Calculated properties

CuAsSe₂ (space group P-4m2)
functional: GGA-PBEsol
ΔE_f: 0.00 eV atom⁻¹
experiment: CuAsSe2 (phase not stated): formation enthalpy -73.8 kJ/mol, or -0.191 eV/atom (298 K, EMF)

ZnMg₂Se₂S (space group Cmc2₁)
functional: MS2
remark: doubtful: it includes the strain energy of another functional's geometry
ΔE_f: -1.17 eV atom⁻¹

CrScGe₂ (space group Cmcm)
functional: GGA-PBEsol
ΔE_f: -0.19 eV atom⁻¹

W₂V₂SSe₇ (space group P3m1)
functional: PBE+D3(BJ)
ΔE_f: -0.67 eV atom⁻¹

Nb₃Zr₃C₄ (space group P3m1)
functional: MACE-MPA-0 (machine-learned potential)
ΔE_f: -0.53 eV atom⁻¹

TlKBr₂ (space group P-3m1)
functional: GGA-PBEsol
ΔE_f: -1.35 eV atom⁻¹

CdZn₇S₈ (space group P3m1)
functional: GGA-PBE
ΔE_f: -0.77 eV atom⁻¹

SnTa₃S₈ (space group Imm2)
functional: DFT-LDA
ΔE_f: -1.07 eV atom⁻¹

Mo₃WO₈ (space group Cmmm)
functional: GGA-PBEsol
remark: doubtful: it includes the strain energy of another functional's geometry
ΔE_f: -2.00 eV atom⁻¹

Ni₆FeMn (space group P4/mmm)
functional: LAK
remark: doubtful: it includes the strain energy of another functional's geometry
ΔE_f: -0.14 eV atom⁻¹

PtSb (space group Fm-3m)
functional: GGA-PBEsol
ΔE_f: -0.28 eV atom⁻¹
experiment: PtSb (P63/mmc): formation enthalpy -105 kJ/mol (298.15 K, direct synthesis calorimetry)

SnIrGd (space group Pnma)
functional: PBE+U
ΔE_f: -0.78 eV atom⁻¹